DFT results

compound; symmetry; case; theory; remark; result; measured
trigonal Se; P3121; -; DFT (LDA); -; hole mass (harmonic mean over directions) 0.361 m_e; hole mass 1.4 m_e (trigonal, density-of-states)
TaPbSe2; P-6m2; -; DFT-PBEsol; -; "density of states within about 0.2 eV of the Fermi level 0.417 states/eV per atom; mean Fermi velocity 5.024 10⁵ m/s; Drude plasma energy (mean over directions) 4.352 eV; Drude plasma energy (in the basal plane) 5.051 eV; Drude plasma energy (along c) 2.405 eV; resistivity times mean free path, ρλ (mean over directions) 18.41 10⁻¹⁶ Ω m²"; -
monoclinic W2F5; C2/c; -; DFT (LDA); -; "density 8.609 g/cm³; mean distance to the nearest neighbour 1.990 Å; lattice constant a 9.641 Å; lattice constant b 7.751 Å; lattice constant c 5.812 Å; β of the conventional cell 124.7 °"; -
Hf4Sn2SiGeO16; P-4m2; -; DFT-PBEsol; -; volume 12.1 Å³ per atom; -
monoclinic Cu4SnSiO8; C2/m; -; DFT-PBEsol; -; density of states within about 0.4 eV of the Fermi level 0.663 states/eV per atom; -
Pt3TeS2Se3; -; two-dimensional crystal, +2% biaxial strain in its plane; DFT-PBEsol; -; electron affinity 4.40 eV; -
Mn3Pt3Ni2; P4mm; -; DFT-PBEsol; not the ground state; formation energy -0.03 eV per atom; -
rhombohedral InLuO3; R32; on the lattice of GaLuO3; r²SCANh; -; theoretical band gap 4.33 eV; -
ErScAuGa; F-43m; -; DFT (r2SCAN); -; magnetic moment 0.73 μB per atom; -
MoReSe4; -; two-dimensional crystal; DFT-PBEsol; doubtful: it includes the strain energy of another functional's geometry; formation energy -0.41 eV per atom; -
hexagonal iron palladium (FePd); P6_3/mmc; +5.4% shear strain between [1-100] and [0001]; PET-OMat-S (machine-learned potential); -; "energy relative to the unstrained cell 8.204 meV/atom; shear stress 3.420 GPa"; -
zirconium dibromide (ZrBr2); -; two-dimensional crystal; DFT-PBEsol; -; ionization energy 4.30 eV; -
monoclinic NbVGa6; C2/m; -; DFT-PBEsol; -; density of states within about 0.2 eV of the Fermi level 0.226 states/eV per atom; -
trigonal Ga8Te3Se3S2; P3m1; -; PBE+D3(BJ); -; "lattice constant a 3.851 Å; lattice constant c 32.05 Å; density 5.009 g/cm³; mean distance to the nearest neighbour 2.479 Å"; -
hcp tin; P6_3/mmc; at 4.5 GPa; DFT-PBE; -; "lattice constant a 3.328 Å; lattice constant c 5.337 Å; density 7.703 g/cm³; mean distance to the nearest neighbour 3.288 Å; shortest distance from Sn to its first shell of neighbours 3.288 Å; longest distance from Sn to its first shell of neighbours 3.328 Å"; Sn (β (white), I41/amd) at ambient pressure: density 7290 kg/m³ (293 K)
rhombohedral Hf2Zr3N5; R-3m; -0.5% uniaxial strain along [010]; DFT-PBE; -; "lattice constant a 3.234 Å; lattice constant c 39.70 Å; density 9.734 g/cm³; mean distance to the nearest neighbour 2.273 Å; shortest distance from Zr to its first shell of neighbours 2.288 Å; longest distance from Zr to its first shell of neighbours 2.318 Å"; -
orthorhombic LaSbAs2I2; Pmm2; at 4 GPa; PBE+D3(BJ); -; "density 6.399 g/cm³; mean distance to the nearest neighbour 2.874 Å; mean distance from the As site to its first shell of neighbours 2.889 Å"; -
cubic Na3Hg; Fm-3m; -; DFT-PBEsol; -; lowest optical phonon at the zone centre (negative if imaginary) 63.40 cm⁻¹; -
monoclinic YSc2Al2N5; Cm; -; PET-OMAD-S+D3(BJ) (machine-learned potential); -; volume 10.5 Å³ per atom; -
monoclinic HfZrTi2Si8; Cm; -; AM05; -; density of states within about 0.4 eV of the Fermi level 0.280 states/eV per atom; -
tetragonal YScInN3; I4mm; -; MACE-MPA-0 (machine-learned potential); -; "shear modulus (Hill average) 93.72 GPa; Young's modulus (Hill average) 231.3 GPa; elastic constant C11 330.6 GPa; elastic constant C12 68.33 GPa; elastic constant C13 101.4 GPa; elastic constant C33 160.9 GPa"; -
TiNbN2; P4/mmm; +0.75% biaxial strain in the (001) plane; DFT-PBEsol; -; "density of states within about 0.2 eV of the Fermi level 0.470 states/eV per atom; mean Fermi velocity 7.765 10⁵ m/s; energy relative to the unstrained cell 2.373 meV/atom; mean in-plane stress, positive in tension 5.393 GPa"; -
hexagonal SnSiC2; P6_3mc; -; PBE+D3; -; electron effective mass 0.35 electron masses; -
NaCuSnN2; P-4m2; -; DFT-PBEsol; doubtful; lowest optical phonon at the zone centre (negative if imaginary) -63.30 cm⁻¹; -
rhombohedral Cd5S2SeTe2; R3m; -; DFT-PBEsol; without LO-TO splitting; highest zone-center phonon 276 cm⁻¹; -
δ-molybdenum mononitride; P6_3mc; +0.75% biaxial strain in the (0001) plane; DFT-PBE; -; "lattice constant a 5.790 Å; lattice constant c 5.630 Å; density 8.938 g/cm³; mean distance to the nearest neighbour 2.149 Å; shortest distance from N to its first shell of neighbours 2.135 Å; longest distance from N to its first shell of neighbours 2.231 Å"; "unstrained MoN (P63mc): a = 5.737, c = 5.619 Å (powder, neutron diffraction); unstrained MoN (hexagonal): density 9.18 g/cm³ (theoretical density)"
MgSiF6; P4/mmm; -; rev-vdW-DF2; -; formation energy -3.11 eV per atom; -
trigonal Ga2AlSb3; P3m1; P3m1 order with 33% unlike pairs; PET-OMAD-S (machine-learned potential); -; volume 28.7 Å³ per atom; -
tetragonal Ga7AlSb8; P-4m2; -; rSCAN; -; hole mass (harmonic mean over directions) 0.081 m_e; -
tetragonal Ta3W2C5; I4/mmm; +0.8% biaxial strain in the (001) plane; DFT-PBE; -; "lattice constant a 3.162 Å; lattice constant c 22.17 Å; density 14.54 g/cm³; mean distance to the nearest neighbour 2.205 Å; shortest distance from W to its first shell of neighbours 2.214 Å; longest distance from W to its first shell of neighbours 2.236 Å"; -
tetragonal PbSiGe2; P-4m2; -1% biaxial strain in the (001) plane; DFT (r2SCAN); -; "lattice constant a 4.113 Å; lattice constant c 6.069 Å; density 6.155 g/cm³; mean distance to the nearest neighbour 2.503 Å; shortest distance from Ge to its first shell of neighbours 2.445 Å; longest distance from Ge to its first shell of neighbours 2.676 Å"; -
monoclinic FePt3Ni2; P2/m; -0.8% biaxial strain in the (001) plane; DFT-PBEsol; -; volume 12.9 Å³ per atom; -